zinc-blende InAs (space group F-43m) by GGA-PBE → mean atomic volume 29.6 Å3/atom [experimental value: volume = 27.79 Å³/atom (diffraction)]
ZB InP by HSE → mean atomic volume 25.7 Å3/atom [experimental value: volume = 25.41 Å³/atom (diffraction)]
filled skutterudite Os4EuSb12 by revPBE → mean atomic volume 25.0 Å3/atom
cubic V2FeO4 (space group Fd-3m, no. 227) by LDA → mean atomic volume 9.6 Å3/atom [experimental value: volume = 10.79 Å³/atom (diffraction)]
Hf2Au (space group I4/mmm) by r²SCAN → mean atomic volume 20.3 Å3/atom [experimental value: volume = 20.19 Å³/atom (diffraction)]
hexagonal Ti5Si3 (space group P63/mcm, no. 193) by MACE-MPA-0 (a learned potential that was trained on PBE), at its own relaxed structure and not DFT's → mean atomic volume 15.5 Å3/atom [experimental value: volume = 15.57 Å³/atom (diffraction)]
hexagonal Ga3Ce3Ge2O10S3 (space group P-62c, no. 190) by SCAN → mean atomic volume 15.6 Å3/atom
C15 Rh2Sm by r²SCAN → mean atomic volume 18.0 Å3/atom [experimental value: volume = 17.86 Å³/atom (diffraction)]
chalcostibite CuSbS2 by LDA → mean atomic volume 19.5 Å3/atom [experimental value: volume = 20.70 Å³/atom (diffraction)]
tetragonal scheelite BiVO4 (space group I41/a) by revPBE+D3 → mean atomic volume 12.8 Å3/atom [experimental value: BiVO4 (Pbcn): volume = 13.44 Å³/atom (diffraction)]
MnP-type IrSi (space group Pnma) by revTPSS → mean atomic volume 13.9 Å3/atom [experimental value: volume = 13.99 Å³/atom (diffraction)]
calcite-type FeBO3 (space group R-3c, no. 167) by GGA-PBE → mean atomic volume 9.2 Å3/atom [experimental value: volume = 8.95 Å³/atom (diffraction)]
colquiriite-type AlSrLiF6 by HSE → mean atomic volume 12.8 Å3/atom
trigonal In3Pd2 (space group P-3m1, no. 164) by vdW-DF-cx → mean atomic volume 19.7 Å3/atom
NaBaP3O9 (space group P212121) by r2SCAN0 → mean atomic volume 13.9 Å3/atom [experimental value: volume = 14.02 Å³/atom (diffraction)]
rhombohedral InSe by r2SCAN0 → mean atomic volume 30.4 Å3/atom
Heusler SnTiPd2 by r2SCAN+rVV10 → mean atomic volume 16.3 Å3/atom
Ag2PdO2 (space group Immm) by LDA → mean atomic volume 12.8 Å3/atom [experimental value: volume = 13.56 Å³/atom (diffraction)]
paraelectric RbH2PO4 (space group I-42d, no. 122) by r2SCANh → mean atomic volume 12.9 Å3/atom [experimental value: RbH2PO4 (Fdd2): volume = 13.04 Å³/atom (diffraction)]
ThSi (space group Pnma) by r2SCAN-L → mean atomic volume 24.4 Å3/atom [experimental value: volume = 24.08 Å³/atom (diffraction)]
rhombohedral GaF3 (space group R-3c, no. 167) by PET-OMat (a learned potential that was trained on PBE), at its own relaxed structure and not DFT's → mean atomic volume 12.5 Å3/atom [experimental value: volume = 11.77 Å³/atom (293 K, diffraction)]
wurtzite-stannite CdLi2GeS4 by AM05 → mean atomic volume 21.3 Å3/atom [experimental value: volume = 21.10 Å³/atom (296 K, diffraction)]
β-MgMoO4 (space group C2/m) by vdW-DF-cx → mean atomic volume 13.6 Å3/atom [experimental value: volume = 13.23 Å³/atom (293 K, diffraction)]
cubic Cr3Si (space group Pm-3n, no. 223) by SCAN → mean atomic volume 11.3 Å3/atom [experimental value: volume = 11.81 Å³/atom (diffraction)]